Calculated properties

1:2 ordered perovskite Ba3CoTa2O9, Sn substitutional on Ta, 1 in 4 by HSEsol (remark: doubtful) => calculated maximum gap around the Fermi energy 0.847 eV
Ga6P3AsSb2 (P3m1), Ge substituting for Sb (site 2 of 2), 1 in 6 by r2SCANh (remark: doubtful) => calculated maximum gap around the Fermi energy 0.203 eV, calculated electronic gap between occupied and empty levels 0.000 eV, total spin magnetic moment of the cell 0.004 Bohr magnetons, max. atomic spin moment ms 0.005 Bohr magnetons
Y2Se3 (C2/m, No. 12), neutral missing Y atom (site 2 of 3), 30-atom cell by HSE06 => calculated maximum gap around the Fermi energy 2.092 eV, calculated electronic gap between occupied and empty levels 0.000 eV
Hg3Zn5SSe7 (Pm), neutral Zn vacancy (site 4 of 5), 32-atom cell by HSE06 => calculated maximum gap around the Fermi energy 1.214 eV, calculated electronic gap between occupied and empty levels 0.000 eV
Cd5Hg2Se7 (P1, No. 1) by ωB97X => calculated maximum gap around the Fermi energy 5.008 eV, calculated electronic gap between occupied and empty levels 5.008 eV
Cd2SeTe (Pmc21) by HISS => calculated maximum gap around the Fermi energy 1.775 eV, calculated electronic gap between occupied and empty levels 1.775 eV
InGa5AlAs7 (R3m, No. 160), neutral missing Ga atom (site 2 of 5), 42-atom cell by HSE06 (remark: doubtful: a hybrid seldom loses a moment, so this one has probably kept a false state from its start) => calculated maximum gap around the Fermi energy 0.483 eV, calculated electronic gap between occupied and empty levels 0.000 eV, total spin magnetic moment of the cell 0.000 Bohr magnetons, max. atomic spin moment ms 0.003 Bohr magnetons
In3Ga2P5 (C2, No. 5) by MS-PBEl => calculated maximum gap around the Fermi energy 1.379 eV, calculated electronic gap between occupied and empty levels 1.379 eV
zincblende GaN by HSE06 => calculated maximum gap around the Fermi energy 3.000 eV, calculated electronic gap between occupied and empty levels 3.000 eV; vs experiment: band gap = 3.3 eV (zincblende, 0 K, direct)
kesterite Cu2ZnGeS4, Cd substitutional on Cu (site 1 of 2), 1 in 8 by GAM => calculated maximum gap around the Fermi energy 0.754 eV, calculated electronic gap between occupied and empty levels 0.000 eV; vs experiment: undoped Cu2ZnGeS4 (I-4): band gap = 2.25 eV (single crystal, spectroscopic ellipsometry at room temperature)
HfZrPtSe6 (Cm), Cr substituting for Pt, 25% Cr by vdW-DF-C09 (remark: doubtful: the moment doesn't fit the electron count, so bands are partly filled on this k-mesh) => calculated maximum gap around the Fermi energy 0.548 eV, calculated electronic gap between occupied and empty levels 0.000 eV
Ga2Al3PAs4 (Imm2, No. 44) by DD-r2SCANH => calculated maximum gap around the Fermi energy 2.235 eV, calculated electronic gap between occupied and empty levels 2.235 eV
MgCdZn6O8 (Pm, No. 6), S substitutional on O (site 5 of 8), 1 in 16 by PBEsol => calculated maximum gap around the Fermi energy 0.644 eV, calculated electronic gap between occupied and empty levels 0.644 eV
Cd2OSe (I-42d, No. 122), Bi substitutional on Cd, 1 in 16 by HSE06 => calculated maximum gap around the Fermi energy 1.254 eV, calculated electronic gap between occupied and empty levels 0.000 eV
layered LiRhO2, Na substitutional on Li, 1 in 13 by evGW0@PBEsol => calculated maximum gap around the Fermi energy 2.914 eV, calculated electronic gap between occupied and empty levels 2.914 eV
ilmenite NiTiO3, Nb substitutional on Ti, 1 in 8 by HSE06 (remark: not the ground state) => calculated maximum gap around the Fermi energy 3.601 eV, calculated electronic gap between occupied and empty levels 0.000 eV, total spin magnetic moment of the cell 15 Bohr magnetons, max. atomic spin moment ms 1.709 Bohr magnetons
FeOBr (P2/c, No. 13) by HSE06 => calculated maximum gap around the Fermi energy 2.704 eV, calculated electronic gap between occupied and empty levels 2.704 eV, max. atomic spin moment ms 4.011 Bohr magnetons
AgCl (R3m) by LDA => calculated maximum gap around the Fermi energy 1.177 eV, calculated electronic gap between occupied and empty levels 1.177 eV; vs experiment: AgCl (Fm-3m): band gap = 3.2 eV (298 K)
SiGe (P63mc, No. 186), vanadium substitutional on Si (site 1 of 3), 1 in 18 by HSE06 (remark: doubtful: the moment doesn't fit the electron count, so bands are partly filled on this k-mesh) => calculated maximum gap around the Fermi energy 0.616 eV, calculated electronic gap between occupied and empty levels 0.000 eV, total spin magnetic moment of the cell 2 Bohr magnetons, max. atomic spin moment ms 2.149 Bohr magnetons; vs experiment: Si0.5Ge0.5 (alloy, amorphous): optical gap = 1.43 eV (film, hydrogenated a-Si,Ge:H, about 50 at.% Ge, magnetron sputtered, Tauc plot)
ZrGeO4 (C2/c, No. 15) by LDA => calculated maximum gap around the Fermi energy 3.859 eV, calculated electronic gap between occupied and empty levels 3.859 eV
NaAg2AsO4 (I-42m, No. 121), Bi substitutional on As, 1 in 4 by DD-r2SCANH => calculated maximum gap around the Fermi energy 2.593 eV, calculated electronic gap between occupied and empty levels 2.593 eV
InGaSSe (C2/m, No. 12), neutral interstitial O atom, 24-atom cell by rVV10 => calculated maximum gap around the Fermi energy 0.953 eV, calculated electronic gap between occupied and empty levels 0.953 eV
Sc2C3N6 (R-3c, No. 167), Ga substitutional on C, 1 in 12 by DD-RSH-CAM => calculated maximum gap around the Fermi energy 3.475 eV, calculated electronic gap between occupied and empty levels 1.520 eV, total spin magnetic moment of the cell 1 Bohr magnetons, max. atomic spin moment ms 0.388 Bohr magnetons
HfGe2SiO8 (C2/m, No. 12) by DD-RSH-CAM => calculated maximum gap around the Fermi energy 6.045 eV, calculated electronic gap between occupied and empty levels 6.045 eV